r²SCAN run on B2 ruthenium aluminide, at 6 gigapascals finished: lattice constant a = 2.957 Å, density = 8.226 g/cm³, mean distance to the nearest neighbour = 2.561 Å, shortest distance from Ru to its first shell of neighbours = 2.561 Å, longest distance from Ru to its first shell of neighbours = 2.561 Å, change in volume = -2.515 %; vs observed: RuAl (Pm-3m) at ambient pressure: a = 2.992 Å (diffraction); RuAl (CsCl type (B2), Pm-3m) at ambient pressure: density = 7.87 g/cm³ (theoretical density)
PET-OMat-S (machine-learned potential) run on CoCu [P3m1], +0.5% biaxial strain in the (0001) plane finished: volume = 11.4 Å³/atom
MACE-MPA-0 (machine-learned potential) run on Nb₂Hf₃C₅ [R3̄m], (0001) in-plane biaxial strain of +2.4% finished: volume = 12.5 Å³/atom
HSE06@PBE run on ZrSi3O8 [C2], +4.5% shear strain between [010] and [100] finished: calculated smallest direct gap = 6.940 eV
DFT-LDA run on TaHf₂C₃ [C2/m], C2/m-ordered, unlike-pair fraction 44% (remark: doubtful: it includes the strain energy of another functional's geometry) finished: energy relative to the C2/m order with 50% unlike pairs = -6.979 meV/atom
GGA-PBEsol run on Zn₂CaSi₂ [Imm2] finished: formation energy = -0.27 eV/atom
GGA-PBE run on ordered HfTa₀.₅Nb₀.₅C₂ [C2/m], +1.12% [010]/[100] shear strain finished: density of states within about 0.4 eV of the Fermi level = 0.294 states/eV per atom, energy relative to the unstrained cell = 0.978 meV/atom, shear stress = 2.379 GPa
MACE-MPA-0 (machine-learned potential) run on Ta₃CaSr₂O₉ [Cmmm] finished: lowest optical phonon at the zone centre (negative if imaginary) = -113.9 cm⁻¹
GGA-PBEsol run on FeMnBi₂O₆ [R3], biaxially strained by +3% in the (0001) plane, cell otherwise fixed (remark: doubtful) finished: energy relative to the unstrained cell = 21.25 meV/atom
PBE+D3(BJ)-ATM run on CuGaSSe [P3m1] finished: formation energy = -0.22 eV/atom
HSE run on Ba₂SbNbS₆ [P3̄m1], same cell size and shape as Ba₂SbNbSe₆ finished: calculated band gap = 0.86 eV
r²SCAN run on ordered Ga₀.₅Al₀.₅P [R3m], same cell size and shape as GaAlAs₂ finished: hole mass (harmonic mean over directions) = 0.243 m_e, shear modulus (Hill average) = 48.53 GPa, Young's modulus (Hill average) = 111.2 GPa, elastic constant C11 = 123.2 GPa, elastic constant C12 = 20.62 GPa
GGA-PBE run on ordered Mn₂In₀.₅Al₀.₅C [P6̄m2], same cell size and shape as Ti₄InAlC₂ finished: mean distance to the nearest neighbour = 2.274 Å, mean distance from the Mn site to its 3 nearest neighbours = 2.045 Å
PBE0@PBE run on cubic perovskite KMgF3 [Pm-3m] finished: calculated band gap = 9.99 eV
PET-OMat-S (machine-learned potential) run on TiTaNbC3 [P-3m1], P-3m1 order with 0% unlike pairs finished: energy relative to the P3m1 order = 12.41 meV/atom
GGA-PBE run on rock-salt rubidium chloride finished: calculated smallest direct gap = 4.794 eV; vs observed: band gap = 8.3 eV